| compound | space group | system | observed | method | result |
|---|---|---|---|---|---|
| NaAuIn2 | Cmcm | - | - | isotropic Eliashberg theory in r2SCAN | superconducting temperature by isotropic Eliashberg theory in r2SCAN 0.1 K |
| B1 InAs | - | - | - | linear response in r2SCAN | electron-phonon coupling λ 1.12 |
| ordered Mg0.5Zn0.5S | Pna21 | carriers: electrons | - | PBEsol, with HSE06's band energies | electron mobility from full matrix elements, along the best axis 280 cm²/(V s); weighted electron mobility, the mobility times the density-of-states mass to the power 3/2 32 cm²/(V s); momentum relaxation time of electrons 39 fs; size of the Seebeck coefficient with 10¹⁸ electrons per cm³, by that model 260 μV/K; acoustic phonons' share of the electrons' resistance, to the nearest 5% 5 %; electrons' density-of-states mass on HSE06's bands 0.24 mₑ |
| CeTh3O8 | R-3m | - | - | r2SCAN+rVV10 | density 9.37 g/cm³; energy above competing phases 6 meV/atom; cohesive energy 7.97 eV/atom |
| Ag2CuPTe4 | Pmn21 | - | - | HSEsol | calculated least direct gap 0.40 eV; calculated band gap with spin-orbit coupling 0.26 eV; density 6.14 g/cm³; energy above competing phases 70 meV/atom |
| BaYCuSe3 | Cmcm | - | - | ensemble Monte Carlo (on r2SCAN's valleys corrected by HSE06) | fall of the electrons' velocity between the field of its maximum and twice that field 29 %; maximum drift velocity of electrons 0.95 10⁷ cm/s; field at which electrons reach 90% of their maximum velocity 94 kV/cm; electron mobility along the field by Monte Carlo 91 cm²/(V s); field at the electrons' peak velocity 120 kV/cm; mean energy of electrons at 100 kV/cm 0.254 eV |
| Sc2SiSe | Cmcm | - | - | Meep, on r2SCAN | wire-grid extinction ratio at 193 nm 23.9 dB; wire-grid transmittance at 193 nm 30 % |
| Sc9Al3O2 | P-3m1 | - | - | DFT (r2SCAN) | net moment 0.3 μB per atom |
| TiTa2Se4 | C2/m | - | - | r2SCAN+rVV10 | density 8.75 g/cm³; energy above competing phases 29 meV/atom; cohesive energy 5.67 eV/atom; states at Fermi level 0.46 per eV per atom |
| CaGdAl4(111) surface | F-43m | - | - | DFT (r2SCAN) | surface energy 1.1 J/m² |
| BaBi2O4 | C2/m | wavelength: 280, thickness: 1000, diameter: 30, bias: 2, gap: HSE06, bands: semilocal | - | AMSET (on r2SCAN's bands) | mobility of electrons in the photodiode 31.5 cm²/(V s); mobility of holes in the photodiode 3.1 cm²/(V s) |
| Cu2MgGeTeSe3 | Cm | - | - | DFT (r2SCAN) | lattice thermal conductivity along a at 300 K by the Boltzmann equation in r2SCAN 4.40 W/(m K); lattice thermal conductivity along b at 300 K by the Boltzmann equation in r2SCAN 4.75 W/(m K); lattice thermal conductivity along c at 300 K by the Boltzmann equation in r2SCAN 4.14 W/(m K); free path beyond which half of the heat is carried at 300 K by the Boltzmann equation in r2SCAN 110.8 nm; mean lattice thermal conductivity with one isotope of each element at 300 K by the Boltzmann equation in r2SCAN 4.44 W/(m K); share of the heat-carrying phonons' scattering that is by four-phonon collisions in r2SCAN at 300 K 14.4 % |
| ordered Hg0.25Cd0.75Se | P-43m | - | - | r2SCAN's bands fitted to HSE06's (with spin-orbit coupling) | band gap of the bands used, in HSE06 with spin-orbit coupling 0.94 eV |
| calcite-type FeBO3 | R-3c | - | - | r2SCAN+U with the gap of HSE06, with independent particles | film's extinction coefficient k at 248 nm 1.07; film's refractive index n at 248 nm 2.27 |
| Na2ZnSiO4 | Pc | - | - | DFT (r2SCAN) | lattice thermal conductivity along a at 300 K by the Boltzmann equation in r2SCAN 5.11 W/(m K); lattice thermal conductivity along b at 300 K by the Boltzmann equation in r2SCAN 4.21 W/(m K); lattice thermal conductivity along c at 300 K by the Boltzmann equation in r2SCAN 5.76 W/(m K); free path beyond which half of the heat is carried at 300 K by the Boltzmann equation in r2SCAN 56.6 nm; mean lattice thermal conductivity with one isotope of each element at 300 K by the Boltzmann equation in r2SCAN 5.31 W/(m K); share of the heat-carrying phonons' scattering that is by four-phonon collisions at 300 K by the Boltzmann equation in r2SCAN 10.8 % |
| L12 PaIr3(211) surface | - | - | - | DFT (r2SCAN) | surface energy 2.6 J/m² |
| Sc5As2Se4(10-1) surface | C2/m | - | - | r2SCAN+rVV10 | surface energy 0.7 J/m² |
| ScNi4As2 | P42/mnm | - | - | DFT (r2SCAN) | volume 13 Å³ per atom |
| NaLa2OsO6 | P21/c | - | - | DFT (r2SCAN) | net moment 0.0 μB per atom |
| Na2HgGeO4 | I-4 | - | - | DFT (r2SCAN) | electronic permittivity 3.50; lowest optical vibration at Γ 76 cm⁻¹; highest vibration at Γ, with the longitudinal shift 747 cm⁻¹; mean frequency of the polar vibrations 125 cm⁻¹ |
| K5AgO2S | P4/mmm | - | - | harmonic phonons in HSE06 (as a correction to r2SCAN's) | lowest optical phonon at Γ (negative if imaginary) by HSE06 55 cm⁻¹; highest phonon at Γ without the LO shift by HSE06 537 cm⁻¹; lowest phonon among the waves that double the cell (negative if imaginary) by HSE06 -15 cm⁻¹; most imaginary phonon (negative, or 0 if there is none) by HSE06 -15 cm⁻¹; top of the phonon spectrum by HSE06 593 cm⁻¹ |
| CaZn2N2 | P-3m1 | - | - | ensemble Monte Carlo (on r2SCAN's valleys corrected by HSE06) | fall of the electrons' velocity between the field of its maximum and twice that field 42 %; maximum drift velocity of electrons 2.66 10⁷ cm/s; field at which electrons reach 90% of their maximum velocity 110 kV/cm; electron mobility along the field by Monte Carlo 770 cm²/(V s); field at the electrons' peak velocity 150 kV/cm; mean energy of electrons at 100 kV/cm 0.140 eV |
| Bi2MgMnO6 | P21/c | - | - | DFT (r2SCAN) | density 8.47 g/cm³; energy above competing phases 16 meV/atom; cohesive energy 4.51 eV/atom |
| B20 PdGa | - | - | - | revTPSS | density 10.09 g/cm³; states at Fermi level 0.27 per eV per atom |
| LaNi2Si2 | I4/mmm | - | - | DFT (r2SCAN) | net moment 0.0 μB per atom |
| SrMg2Ga2N4 | P4/m | temperature: 300 | - | hybrid DFT (HSE06) | lattice thermal conductivity in its best direction at 300 K by the Boltzmann equation in HSE06 12.86 W/(m K); mean lattice thermal conductivity with one isotope of each element at 300 K by the Boltzmann equation in HSE06 7.69 W/(m K); share of the heat-carrying phonons' scattering that is by four-phonon collisions at 300 K by the Boltzmann equation in HSE06 9.4 %; free path beyond which half of the heat is carried at 300 K by the Boltzmann equation in HSE06 22.6 nm; lattice thermal conductivity along a at 300 K by the Boltzmann equation in HSE06 4.87 W/(m K); lattice thermal conductivity along b at 300 K by the Boltzmann equation in HSE06 4.87 W/(m K) |
| Mn3Nb6O11 | P-3m1 | - | - | r2SCAN+U | bulk modulus 195 GPa |
| wollastonite (CaSiO3) | P-1 | - | - | AMSET (on r2SCAN's bands) | mobility of electrons in the photodiode 43.1 cm²/(V s); mobility of holes in the photodiode 1.1 cm²/(V s) |
| defect chalcopyrite CdGa2S4 | - | - | band gap = 3.44 eV (single crystal, photoelectric measurements) | hybrid DFT (HSE06) | calculated band gap 3.3 eV |
| defect chalcopyrite MnGa2S4 | - | - | MnGa2S4 (C2/c): volume = 20.77 Å³/atom (diffraction) | r2SCAN, at 300 K with vibrations | volume at 300 K with vibrations by r2SCAN 22.05 Å³ per atom |
| Li4CuGa3 | P-4m2 | - | - | r2SCAN with the coupling to phonons | Sommerfeld coefficient γ in r2SCAN, with any correction for spin-orbit coupling 5.48 mJ/(mol K²) |
| ZnTa2O6 | Pbcn | - | - | hybrid DFT (HSE06) | net moment 0.0 μB per atom |